Simulation summary

[PBE+U] LiNbO3-type NiPbO₃: V/N = 12.3 Å3/atom
[HSE06@PBE] SiGe (space group P-6m2): calculated minimum direct energy gap = 1.013 eV
[HSE06@PBE] LaAgW2O8 (space group C2/m), -2% biaxial strain in the (001) plane: calculated minimum direct energy gap = 4.830 eV
[DFT (PBEsol)] MgZn4O5 (space group C2/m): ΔE_f = -1.64 eV per atom
[PET-MAD-S 1.6 (machine-learned potential)] rhombohedral scandium aluminum nitride (Sc₄AlN₅) (space group R3̄m): elastic constant C44 = 160.2 GPa, Poisson's ratio (Voigt–Reuss–Hill average) = 0.190, longitudinal sound speed in the polycrystalline material = 9.973 km/s, transverse elastic wave velocity in the polycrystal = 6.170 km/s, elastic-constant Debye temperature T_D = 920.8 K
[RPBE] rhombohedral magnesium cadmium selenide (MgCdSe₂) (space group R3m): calculated band-gap energy = 1.35 eV
[DFT (r2SCAN)] rhombohedral Al₅PAs₃Sb (space group R3m): V/N = 23.6 Å3/atom
[DFT (PBE)] pyrite-type palladium diarsenide: V/N = 18.7 Å3/atom; vs experiment: volume 17.87 Å³/atom (diffraction)